Simulation summary

PBEsol predicts that trigonal PbCd<sub>2</sub>SeTe<sub>2</sub> in P3m1 (external pressure of 2 GPa) (remark: doubtful) has an electron effective mass of 0.60 electron masses.
r2SCAN predicts that rhombohedral Li<sub>3</sub>AuCl<sub>4</sub> in R3m has a volume of 21 Å³ per atom.
SCAN+rVV10 predicts that trigonal Hf<sub>2</sub>TiW<sub>3</sub>C<sub>2</sub> in P3m1 (+2.25% (0001) biaxial strain) has a calculated band gap of 0.0 eV.
Experimentally, BiNbO4 (P-1) has an optical gap of 3.36 eV (at an unstated temperature, by diffuse reflectance, on a polycrystal). HSE06 predicts that β-BiNbO<sub>4</sub> (+1% (010) biaxial strain) has a calculated band gap of 3.9 eV.
WC predicts that alpha-AgGaO2 in R-3m (+1.6% uniaxial strain along [0001]) (remark: doubtful) has a hole mass (harmonic mean over directions) of 0.691 m_e.
r2SCAN gives Sc2Ru4GaTl in P4/mmm a density of 10.03 g/cm³, a mean distance to the nearest neighbour of 2.709 Å, a lattice constant a of 4.483 Å, a lattice constant c of 6.332 Å and a mean distance from the Tl site to its 8 nearest neighbours of 2.821 Å.
PBEsol+DMFT gives MnFeCo3Ni3 in Cmmm a largest lasting moment of a d shell in the paramagnet of 2.873 μB and a largest instantaneous moment of a d shell of 3.222 μB.
In the lab, CsMnBr3 (P63/mmc) shows a = 7.618, c = 6.519 Å (powder X-ray diffraction) and a density of 4.3 g/cm³ (CsNiCl3 type, 298 K, pycnometry). PBEsol gives hexagonal CsMnBr<sub>3</sub> in P6<sub>3</sub>/mmc (remark: not the ground state) a lattice constant a of 7.545 Å, a lattice constant c of 6.399 Å, a density of 4.501 g/cm³, a mean distance to the nearest neighbour of 2.877 Å, a shortest distance from Mn to its first shell of neighbours of 2.653 Å and a longest distance from Mn to its first shell of neighbours of 2.653 Å.
PBEsol gives tetragonal Pb<sub>4</sub>Ga<sub>4</sub>GeS<sub>12</sub> in P-42<sub>1</sub>c (remark: without LO-TO splitting) a highest zone-center phonon of 399 cm⁻¹.
r2SCAN0 gives trigonal Hf<sub>2</sub>CN<sub>4</sub> in P-3m1 (+3% (0001) biaxial strain) a calculated band gap of 4.4 eV.
revTPSS predicts that tetragonal La<sub>2</sub>Rh<sub>4</sub>FeSb<sub>3</sub> in P-4m2 (remark: doubtful: it includes the strain energy of another functional's geometry) has a formation energy of -0.7 eV per atom.
PBEsol predicts that tetragonal Ti<sub>3</sub>Au in P4/mmm (in the Zr<sub>3</sub>Au lattice) has a density of states within about 0.2 eV of the Fermi level of 1.390 states/eV per atom and a mean Fermi velocity of 1.738 10⁵ m/s.
HSE06 predicts that monoclinic Nb<sub>8</sub>Ni<sub>3</sub>Ru in C2/m has a calculated band gap of 0.0 eV.
PBEsol predicts that cubic CsNa<sub>2</sub>Bi in Fm-3m (remark: doubtful) has a Poisson's ratio (Hill average) of 0.284, a transverse speed of sound in a polycrystal of 1.324 km/s and an elastic Debye temperature of 136.3 K.
EAM (force field) predicts that monoclinic Ta<sub>2</sub>WMo<sub>6</sub> in C2/m has a bulk modulus of 259 GPa.
When unstrained GaAs (phase not stated) is measured, the band gap is 1.4 eV (direct, absorption edge). TPSSh predicts that wurtzite GaAs in P63mc (+1.8% shear strain between [0001] and [1-100]) has a calculated band gap of 1.2 eV.